Computed values

Within DFT-LDA, diruthenium phosphide [Fm-3m, no. 225] is found to have a volume of 14 Å³/atom. In the lab, Ru2P (Pnma) shows a volume of 13.09 Å³/atom (diffraction).
InGaLi$_2$O$_4$ [C2/m, no. 12] was studied in GGA-PBEsol, where its volume equals 10 Å³/atom.
Within SevenNet-l3i5 (machine-learned potential), SnCd$_3$HgPd$_3$ [Pm, no. 6] (-1% (100) biaxial strain) is found to have an energy relative to the unstrained cell of 1.235 meV/atom and a mean in-plane stress, positive in tension of -1.050 GPa.
Within PBE+D3(BJ), Ti3ReS4Se4 [P-6m2] (on the lattice of Mo3ReS4Se4) is found to have a density of states within about 0.4 eV of the Fermi level of 0.540 states/eV per atom, a spin polarisation near the Fermi level of 7.18 % and a largest spin moment on one atom of 0.405 μB.
Within SevenNet-l3i5 (machine-learned potential), indium metal [I4/mmm, no. 139] is found to have a volume of 28 Å³/atom. When it is measured, the volume is 25.49 Å³/atom (diffraction).
Within GGA-PBE, half-Heusler MnNiSb (uniaxial strain ∥ [001]: +1.2%) is found to have a net magnetic moment of 1.3 μB/atom. Experiment gives unstrained MnNiSb (C1b, F-43m) a saturation moment per atom of 1.3 μB.
Within PET-MAD-S 1.6 (machine-learned potential), Al$_4$PAs$_3$ [Amm2, no. 38] (remark: without LO-TO splitting) is found to have a highest zone-center phonon frequency of 394 cm-1.
zirconium titanate [P2/c, no. 13] (+2.4% (001) biaxial strain) was studied in GGA-PBEsol, where its volume equals 13 Å³/atom.
Within HSE03, MgO [Fm-3m] is found to have a calculated smallest direct gap of 5.887 eV. Experiment gives it a band gap of 7.8 eV (rock-salt, approximate).
YbNaSe$_2$ [R-3m, no. 166] was studied in GGA-PBE, where its volume equals 25 Å³/atom. Experiment gives it a volume of 24.67 Å³/atom (298 K, diffraction).
A two-dimensional structure of germanous oxide (at the lattice parameters of NiO) was studied in GGA-PBE, where its ionization energy equals 5.0 eV.
NbGa$_2$SbO$_8$ [Cm, no. 8] was studied in GGA-PBEsol, where its bulk modulus equals 172 GPa.
Within GGA-PBE, tetragonal hafnium(IV) oxide (remark: doubtful: it includes the strain energy of another functional's geometry) is found to have an energy relative to the P21/c structure of 57.85 meV/atom.
Cs$_4$Sb$_3$Cl$_3$ [Cm, no. 8] was studied in GGA-PBEsol, where its volume equals 46 Å³/atom.
WMoSeTe2S [P3m1] (+1% biaxial strain in the (0001) plane) was studied in GGA-PBEsol, where its hole mass (harmonic mean over directions) equals 0.880 m_e.
Within GGA-PBE, ZrPd4AuZn2 [R-3m] (at 10 GPa) is found to have a lattice constant a of 4.417 Å, a lattice constant c of 21.64 Å, a density of 11.51 g/cm³, a mean distance to the nearest neighbour of 2.670 Å, a shortest distance from Zr to its first shell of neighbours of 2.633 Å and a longest distance from Zr to its first shell of neighbours of 2.702 Å.